1. Lu3CuO6 in P-1, +1% uniaxial strain along [100]: MACE-MPA-0 (machine-learned potential) E_strained − E_unstrained 0.621 meV atom⁻¹, applied uniaxial stress (σ > 0 for tension) 1.596 GPa
2. orthorhombic Ba2CuO3 (barium copper oxide) in Immm, no. 71, +1% uniaxial strain parallel to [001]: DFT (PBEsol) lowest ω_opt(Γ) (< 0 if imaginary) 88.37 cm⁻¹
3. rhombohedral Zr3ON in R32, no. 155: DFT-LDA density of states within about 0.2 eV of the Fermi energy 0.447 states/eV per atom
4. HfTiO6 in Pm: DFT (r2SCAN) (remark: doubtful) m_e* 3.29 m₀
5. orthorhombic ordered HgSe0.25Te0.75 in Pmm2, no. 25: DFT (PBEsol) (remark: without LO-TO splitting) highest-frequency Γ mode without LO–TO splitting 157 cm⁻¹
6. AlZn3 in R-3m: HISS cell volume per atom 15.5 A^3/atom
7. Pb6S5Se in P-3m1: hybrid DFT (HSE06) lowest ω_opt(Γ) (< 0 if imaginary) 21.78 cm⁻¹
8. tetragonal Cs2PbBr3I in I4mm, no. 107: DFT (r2SCAN) relative permittivity ε_r (electronic contribution, averaged over directions) 3.432, directionally averaged long-wavelength refractive index 1.853
9. tetragonal Ta-Mo-Zn compound Ta2MoZn in P4/mmm, no. 123: DFT (PBEsol) elastic stiffness constant C33 271.7 GPa, elastic stiffness constant C44 98.43 GPa, directionally averaged bare plasma frequency 3.837 eV, unscreened plasma energy in the basal plane 3.793 eV, Drude plasma energy ħω_p along the c axis 3.925 eV, orientation-averaged ρλ product 18.26 10⁻¹⁶ Ω m²
10. triclinic ordered LiGaSe0.5S0.5Te in P1, no. 1: rev-vdW-DF2 calculated E_g 1.65 eV
11. C15 TaV2 in Fd-3m: PET-OMAD-S (machine-learned potential) cell volume per atom 14.6 A^3/atom; vs experimental value: volume = 15.29 Å³/atom (diffraction)
12. monoclinic Cs4AuCuAs2 (cesium gold copper arsenide) in C2/m, no. 12: hybrid DFT (HSE06) (remark: doubtful: it includes the strain energy of another functional's geometry) ΔH_f -0.46 eV per atom
13. rhombohedral ordered Hg0.2Cd0.8Se in R3m, no. 160: AM05 ΔH_f -0.53 eV per atom
14. rhombohedral Rb-K-Cd-Bi compound Rb2K2CdBi2 in R-3m, no. 166: TASK m_e* 0.31 m₀
15. trigonal ordered Sn0.25Si0.25Ge0.5 in P3m1, no. 156, at 6 GPa: DFT (r2SCAN) calculated E_g 0.00 eV
16. orthorhombic GaTaO4 (gallium tantalum oxide) in Cmmm, no. 65: DFT (r2SCAN) (remark: without LO-TO splitting) highest-frequency Γ mode without LO–TO splitting 841 cm⁻¹
17. rhombohedral GaB (gallium boride) in R3m, no. 160: hybrid DFT (HSE06) cell volume per atom 12.2 A^3/atom
18. rhombohedral In2Al3As3Bi2 in R3m, no. 160, with the lattice vectors of In2Al3As3Sb2: rSCAN calculated E_g 0.00 eV
19. WNbMoAl in P4mm: MACE-MPA-0 (machine-learned potential) cell volume per atom 16.2 A^3/atom
20. trigonal RbMgBiBr6 (rubidium magnesium bismuth bromide) in P312, no. 149: PET-OMat-S (machine-learned potential) G_VRH 4.70 GPa, polycrystalline Young's modulus (Hill) 12.40 GPa, elastic stiffness constant C11 25.15 GPa, elastic stiffness constant C12 12.86 GPa, elastic stiffness constant C13 7.75 GPa, elastic stiffness constant C33 10.25 GPa
21. Cr3WSb8 in P422: optPBE-vdW net spin moment 0.62 μ_B/atom
22. triclinic CdInGaTe2S2 in P1, no. 1: PET-MAD-S 1.6 (machine-learned potential) bulk modulus B 34 GPa
23. In2SnS in I-42d: PBE0 (remark: doubtful: the run may have ended in a false, metastable or unconverged electronic or spin state) calculated minimum direct energy gap 0.161 eV
24. FeAl in Imma, at 4 GPa: hybrid DFT (HSE06) (remark: doubtful: the cells may differ in a second way, such as a distortion that only some of them made, so their differences needn't come from the stated change) density of states within about 0.2 eV of the Fermi energy 0.272 states/eV per atom, spin polarization near the Fermi level -32.78 %, max. atomic spin moment m_s 2.622 μ_B; vs experimental value: FeAl (Pm-3m) at ambient pressure: ordered moment = 0 μB (for Fe)
25. 2H-SnS2 in P-3m1: RS-DDH calculated E_g 2.32 eV; vs experimental value: band gap = 2.3 eV (hexagonal)
26. rhombohedral BSe in R3m, no. 160, with the lattice vectors of BS: hybrid DFT (HSE06) calculated minimum direct energy gap 4.659 eV
27. LaRhPoO6 in P312: MGGAC (remark: doubtful) harmonic average of the effective mass of holes over crystal directions 2.503 m₀
28. Cd3ZnTe4 in Pmm2: TASK calculated E_g 1.98 eV
29. orthorhombic Ge3TiO8 in Pmmm, no. 47: DFT (r2SCAN) calculated E_g 1.79 eV
30. Ti5Ru in Cmmm, +2% uniaxial strain along [100]: TM density of states within about 0.2 eV of the Fermi energy 1.218 states/eV per atom
31. HfZr4 in Immm: DFT (r2SCAN) density of states within about 0.2 eV of the Fermi energy 0.810 states/eV per atom
32. rock salt GaN, +1% uniaxial strain parallel to [001]: BEEF-vdW E_strained − E_unstrained 0.573 meV atom⁻¹, applied uniaxial stress (σ > 0 for tension) 1.944 GPa